Simulation summary

Calculations on fluorite-type CrO2 (Fm-3m) with SCAN+rVV10 yield a magnetic moment of 0.67 μB per atom. Experimentally, CrO2 (P42/mnm) has a net moment of 0.667 μB/atom (roughly, at 10 K, by magnetometry, on a powder). With TPSSh, we obtain for K₂CoF₂Br₂ (C2/m, no. 12) (biaxial ε_∥ = +2%, (001) plane) a magnetic moment of 0.43 μB per atom. With WC, we obtain for MnCo₅Sb (P4/mmm, no. 123) (remark: doubtful: the cells may be in different spin or electronic states, so their differences needn't come from the stated change) a magnetic moment of 0.00 μB per atom. With HSE06, we obtain for Ni₇Cu (Fm-3m, no. 225) (in the unit cell of Ni₇Ag) a magnetic moment of 0.68 μB per atom.